{"formula": "NbCo₃", "sg": "I4/mmm", "case": "4.5 GPa", "xc": "DFT-PBEsol", "volume [Å³ per atom]": 11}
{"formula": "Zr₈V₃CrIr₄", "sg": "Pm3̄m", "xc": "PET-OMat-S (machine-learned potential)", "lowest optical phonon at the zone centre (negative if imaginary) [cm⁻¹]": 100.5}
{"formula": "wurtzite-derived BeSiN₂", "case": "+1.5% (001) biaxial strain, out-of-plane dimension fixed", "xc": "TASK", "calculated smallest direct gap [eV]": 6.798}
{"formula": "C₁₂H₁₂O₄", "sg": "C2/m", "xc": "optB88-vdW", "volume [Å³ per atom]": 8, "expt.": "volume 9.20 Å³/atom (293 K, diffraction)"}
{"formula": "MnS6F2", "sg": "C2/m", "case": "-3.6% biaxial strain in the (010) plane", "xc": "OFR2", "largest spin moment on one atom [μB]": 4.470}
{"formula": "YHfZr₆Cu₄", "sg": "I4mm", "xc": "MACE-MPA-0 (machine-learned potential)", "volume [Å³ per atom]": 20}
{"formula": "Ga4AlP5", "sg": "I-4m2", "case": "at 6 GPa", "xc": "mBJ", "calculated band gap [eV]": 2.3}
{"formula": "Mn₃Sn", "sg": "Fm3̄m", "case": "uniaxially strained by -4.5% along [001]", "xc": "OFR2", "remark": "not the ground state", "magnetic moment [μB per atom]": 1.8}
{"formula": "Na2YScTe4", "sg": "P2/m", "xc": "MACE-MPA-0 (machine-learned potential)", "formation energy [eV per atom]": -1.3}
{"formula": "CsYbF₃", "sg": "Pm3̄m", "xc": "HLE17", "onset of strong absorption (10 per μm) [eV]": 10.36, "reflectance at 589 nm [%]": 3.772, "refractive index at 589 nm": 1.482, "extinction coefficient at 589 nm": 0.000, "refractive index at 193 nm": 1.565, "extinction coefficient at 193 nm": 0.000}
{"formula": "ZrPt₂S₂Se₄", "sg": "P3̄m1", "xc": "TPSS", "remark": "doubtful: it includes the strain energy of another functional's geometry", "formation energy [eV per atom]": -0.7}
{"formula": "TaMo3", "sg": "Immm", "xc": "DFT-PBEsol", "density of states within about 0.2 eV of the Fermi level [states/eV per atom]": 0.460}
{"formula": "Ag₂Bi₂ZrO₄Se₂", "sg": "I4/mmm", "case": "biaxial ε∥ = +0.75%, (001) plane", "xc": "DFT-HSE06", "calculated smallest direct gap [eV]": 1.812, "median energy of the optical transitions [eV]": 4.999}
{"formula": "WSe₂", "sg": "P3̄m1", "case": "8 GPa", "xc": "RPA@r2SCAN", "enthalpy relative to the P-6m2 structure [meV/atom]": 168.8}
{"formula": "MgZrTe2", "sg": "P63/mmc", "xc": "SCAN", "formation energy [eV per atom]": -0.9}
{"formula": "HfTe₂", "sg": "P6₃mc", "xc": "vdW-DF3-opt2", "density of states within about 0.2 eV of the Fermi level [states/eV per atom]": 0.294}
{"formula": "VSi4", "sg": "Im-3m", "xc": "DFT-HSE06", "density of states within about 0.2 eV of the Fermi level [states/eV per atom]": 0.393}
{"formula": "Cs₂CrV₂O₈", "sg": "Pba2", "xc": "PBE+U", "formation energy [eV per atom]": -2.3}
{"formula": "LiIn₅S₄Se₄", "sg": "P4̄2m", "xc": "DFT-HSE06", "calculated band gap [eV]": 2.1}
{"formula": "Ni₃Co", "sg": "P6₃/mmc", "case": "biaxial ε∥ = -1.2%, (0001) plane", "xc": "PBEsol+DMFT", "largest lasting moment of a d shell in the paramagnet [μB]": 1.174, "largest instantaneous moment of a d shell [μB]": 1.710, "mass enhancement of the quasiparticles": 2.426}
{"formula": "PrMo₂Si₂C", "sg": "P4/mmm", "xc": "WC", "density of states within about 0.2 eV of the Fermi level [states/eV per atom]": 0.524}
{"formula": "ScSH", "sg": "P6̄m2", "xc": "DFT-r2SCAN", "shear modulus (Hill average) [GPa]": 87.50, "Young's modulus (Hill average) [GPa]": 208.2, "elastic constant C11 [GPa]": 234.8, "elastic constant C12 [GPa]": 66.94, "elastic constant C13 [GPa]": 38.15}
{"formula": "Pb₂TaO₄", "sg": "I4/mmm", "xc": "DFT-PBEsol", "calculated band gap [eV]": 0.0}
{"formula": "Mg3Al2S6", "sg": "R3", "xc": "r2SCAN0", "calculated smallest direct gap [eV]": 5.234}
{"formula": "Pd₄Ag₅", "sg": "Immm", "case": "at the lattice parameters of Pd₄Cu₅", "xc": "DFT-r2SCAN", "density of states within about 0.2 eV of the Fermi level [states/eV per atom]": 0.289}
{"formula": "C14 ZrMn2", "sg": "P63/mmc", "case": "spins ferromagnetic", "xc": "DFT-r2SCAN", "density of states within about 0.4 eV of the Fermi level [states/eV per atom]": 1.096, "spin polarisation near the Fermi level [%]": -28.81, "largest spin moment on one atom [μB]": 2.775}
{"formula": "Sr4Hg3Ga", "sg": "Pmm2", "xc": "HISS", "calculated band gap [eV]": 0.0}
{"formula": "Cd₃Al₂Se₆", "sg": "R3", "xc": "DFT-PBEsol", "electron effective mass [electron masses]": 0.15}
{"formula": "Pb₂HgS₂Cl₂", "sg": "C2/m", "case": "biaxial ε∥ = +3%, (001) plane", "xc": "DFT-r2SCAN", "remark": "doubtful: it relaxed to a cell whose proportions differ from the given one's by over 8%", "calculated band gap [eV]": 2.3}
{"formula": "α-SnO", "sg": "P4/nmm", "case": "under +1.2% shear between [001] and [110]", "xc": "DFT (LDA)", "remark": "doubtful: the gap is so narrow that the bands may be crossed or inverted", "calculated band gap [eV]": 0.1, "expt.": "unstrained SnO (P4/nmm): band gap 0.7 eV (indirect, optical absorption)"}
{"formula": "PtLi₅", "sg": "C2/m", "case": "at the lattice parameters of PtAu₅", "xc": "optPBE-vdW", "density of states within about 0.2 eV of the Fermi level [states/eV per atom]": 0.395}
{"formula": "FeRh₂Ge", "sg": "Fm3̄m", "case": "at the lattice parameters of FeCo₂Ge", "xc": "PBEsol+DMFT", "largest lasting moment of a d shell in the paramagnet [μB]": 2.655, "largest instantaneous moment of a d shell [μB]": 2.816}